Calculated properties

GFN1-xTB (tight binding) predicts that hexagonal ordered Sn$_{0.5}$Ge$_{0.5}$ (P6$_3$mc, no. 186) (remark: without LO-TO splitting) has a highest phonon wavenumber at q = 0 (without LO–TO splitting) of 236 cm^-1.

Stillinger-Weber (force field) gives Hg3SSeTe (P3m1) (constrained to the Cd3SSeTe lattice) (remark: without LO-TO splitting) a highest phonon wavenumber at q = 0 (without LO–TO splitting) of 331 cm^-1.

MACE-MPA-0 (machine-learned potential) predicts that trigonal AlGaCu$_2$O$_4$ (P$\bar{3}$m1, no. 164) (+3% biaxial strain parallel to (0001), zero out-of-plane strain) (remark: without LO-TO splitting) has a highest phonon wavenumber at q = 0 (without LO–TO splitting) of 687 cm^-1.

SevenNet-0 (machine-learned potential) predicts that GeCO4 (C2) (remark: without LO-TO splitting) has a highest phonon wavenumber at q = 0 (without LO–TO splitting) of 1036 cm^-1.

rev-vdW-DF2 predicts that tetragonal SnSe (P4/nmm, no. 129) (remark: without LO-TO splitting) has a highest phonon wavenumber at q = 0 (without LO–TO splitting) of 126 cm^-1.

MACE-MPA-0 (machine-learned potential) gives orthorhombic Zn$_2$NiLa (Cmmm, no. 65) (remark: without LO-TO splitting) a highest phonon wavenumber at q = 0 (without LO–TO splitting) of 219 cm^-1.

DFT-LDA gives half-Heusler BiNiMg (F$\bar{4}$3m, no. 216) (1 GPa) (remark: without LO-TO splitting) a highest phonon wavenumber at q = 0 (without LO–TO splitting) of 233 cm^-1.

SevenNet-l3i5 (machine-learned potential) gives tetragonal Tc$_2$ThSi$_2$ (I4/mmm, no. 139) (remark: without LO-TO splitting) a highest phonon wavenumber at q = 0 (without LO–TO splitting) of 339 cm^-1.

PET-OMAD-S (machine-learned potential) predicts that monoclinic Hg$_4$SSe$_2$Te (Cm, no. 8) (remark: without LO-TO splitting) has a highest phonon wavenumber at q = 0 (without LO–TO splitting) of 245 cm^-1.

vdW-DF predicts that MgI2 (R-3m) (-2.4% biaxial strain in the (0001) plane) (remark: without LO-TO splitting) has a highest phonon wavenumber at q = 0 (without LO–TO splitting) of 282 cm^-1.

In the lab, unstrained SrC2 (I4/mmm) shows a highest zone-centre phonon of 1852 cm⁻¹ (Raman). GGA-PBE gives CaC2-type SrC$_2$ (-1.5% uniaxial strain parallel to [110]) (remark: without LO-TO splitting) a highest phonon wavenumber at q = 0 (without LO–TO splitting) of 1860 cm^-1.

GGA-PBE gives rhombohedral ordered AlAs$_{0.5}$Sb$_{0.5}$ (R3m, no. 160) (remark: without LO-TO splitting) a highest phonon wavenumber at q = 0 (without LO–TO splitting) of 346 cm^-1.

MACE-MPA-0 (machine-learned potential) gives orthorhombic Ge$_2$CTe$_6$ (C222, no. 21) (remark: without LO-TO splitting) a highest phonon wavenumber at q = 0 (without LO–TO splitting) of 400 cm^-1.

GGA-PBE predicts that rhombohedral BiLiO$_3$ (R$\bar{3}$c, no. 167) (remark: without LO-TO splitting) has a highest phonon wavenumber at q = 0 (without LO–TO splitting) of 585 cm^-1.

Experimentally, CdTe (F-43m) has a highest zone-centre phonon of 141 cm⁻¹ (Raman scattering). PET-OMat-S+D3(BJ) (machine-learned potential) gives wurtzite CdTe (P63mc) (remark: without LO-TO splitting) a highest phonon wavenumber at q = 0 (without LO–TO splitting) of 148 cm^-1.

GGA-PBE predicts that trigonal AlIn$_2$N$_3$ (P$\bar{3}$m1, no. 164) (8 GPa) (remark: without LO-TO splitting) has a highest phonon wavenumber at q = 0 (without LO–TO splitting) of 618 cm^-1.

Stillinger-Weber (force field) gives Hg7S4Se3 (R3m) (remark: without LO-TO splitting) a highest phonon wavenumber at q = 0 (without LO–TO splitting) of 343 cm^-1.

In experiments on BN (hexagonal layered (h-BN), P63/mmc), the highest zone-centre phonon is 1365 cm⁻¹ (powder, Raman spectroscopy). revPBE+D3(BJ) predicts that w-BN (remark: without LO-TO splitting) has a highest phonon wavenumber at q = 0 (without LO–TO splitting) of 1134 cm^-1.

GGA-PBEsol predicts that orthorhombic AuCuTe (Cmcm, no. 63) (remark: without LO-TO splitting) has a highest phonon wavenumber at q = 0 (without LO–TO splitting) of 254 cm^-1.

SevenNet-l3i5 (machine-learned potential) gives cubic Zn$_2$Hf (Fd$\bar{3}$m, no. 227) (same cell size and shape as HfW$_2$) (remark: without LO-TO splitting) a highest phonon wavenumber at q = 0 (without LO–TO splitting) of 193 cm^-1.

GFN1-xTB (tight binding) gives orthorhombic ordered InP$_{0.4}$As$_{0.6}$ (Imm2, no. 44) (remark: without LO-TO splitting) a highest phonon wavenumber at q = 0 (without LO–TO splitting) of 341 cm^-1.

GGA-PBE gives KLiTe2 (P63/mmc) (at 1 GPa) (remark: without LO-TO splitting) a highest phonon wavenumber at q = 0 (without LO–TO splitting) of 197 cm^-1.

PET-MAD-S 1.6 (machine-learned potential) gives orthorhombic AlZrB$_4$ (Pmmm, no. 47) (+1% biaxial strain parallel to (001)) (remark: without LO-TO splitting) a highest phonon wavenumber at q = 0 (without LO–TO splitting) of 877 cm^-1.

MACE-MPA-0 (machine-learned potential) predicts that tetragonal Al$_2$NiRu (P4/mmm, no. 123) (strained +1.5% in shear between [100] and [001]) (remark: without LO-TO splitting) has a highest phonon wavenumber at q = 0 (without LO–TO splitting) of 375 cm^-1.

SevenNet-0 (machine-learned potential) gives β-PdCu (+2% biaxial strain parallel to (001), zero out-of-plane strain) (remark: without LO-TO splitting) a highest phonon wavenumber at q = 0 (without LO–TO splitting) of 175 cm^-1.

PBE+D3(BJ) predicts that cubic ordered Al$_{0.75}$In$_{0.25}$P (P$\bar{4}$3m, no. 215) (+0.5% uniaxial strain parallel to [001]) (remark: without LO-TO splitting) has a highest phonon wavenumber at q = 0 (without LO–TO splitting) of 436 cm^-1.

MACE-MPA-0 (machine-learned potential) gives orthorhombic TiSnPb$_2$O$_6$ (Imm2, no. 44) (remark: without LO-TO splitting) a highest phonon wavenumber at q = 0 (without LO–TO splitting) of 721 cm^-1.

r2SCAN meta-GGA predicts that trigonal ordered Sn$_{0.25}$Si$_{0.25}$Ge$_{0.5}$ (P3m1, no. 156) (+2.4% strain along [11$\bar{2}$0], no Poisson relaxation) (remark: without LO-TO splitting) has a highest phonon wavenumber at q = 0 (without LO–TO splitting) of 377 cm^-1.

Experiment gives unstrained C (diamond, Fd-3m) a highest zone-centre phonon of 1332 cm⁻¹ (single crystal, Raman). GGA-PBE gives cubic diamond (C) (+1.2% biaxial strain parallel to (001)) (remark: without LO-TO splitting) a highest phonon wavenumber at q = 0 (without LO–TO splitting) of 1287 cm^-1.

MEAM (force field) gives hcp Rh (P6$_3$/mmc, no. 194) (+0.8% uniaxial strain parallel to [11$\bar{2}$0]) (remark: without LO-TO splitting) a highest phonon wavenumber at q = 0 (without LO–TO splitting) of 319 cm^-1.

GGA-PBE gives trigonal ordered Sn$_{0.2}$Si$_{0.8}$C (P3m1, no. 156) (remark: without LO-TO splitting) a highest phonon wavenumber at q = 0 (without LO–TO splitting) of 905 cm^-1.

GGA-PBE predicts that RuIr (P4/mmm) (+2.25% biaxial strain in the (001) plane) (remark: without LO-TO splitting) has a highest phonon wavenumber at q = 0 (without LO–TO splitting) of 155 cm^-1.